| formula | symmetry | case | functional | remark | result | experimental value |
|---|---|---|---|---|---|---|
| CaMn2Sb2 | No. 164 | - | LDA (VWN) | not the ground state | electronic density of states near the Fermi level (within about 0.2 eV) 1.150 states/eV per atom; spin polarization around the Fermi energy -38.03 %; largest local spin magnetic moment μ_spin 2.780 μ_B | ordered moment 3.46 μB (for Mn, neutron diffraction) |
| Cu2PbSe2Te | No. 44 | in the Cu2GeSe2Te lattice | DFT (PBEsol) | - | electronic density of states near the Fermi level (within about 0.2 eV) 0.478 states/eV per atom | - |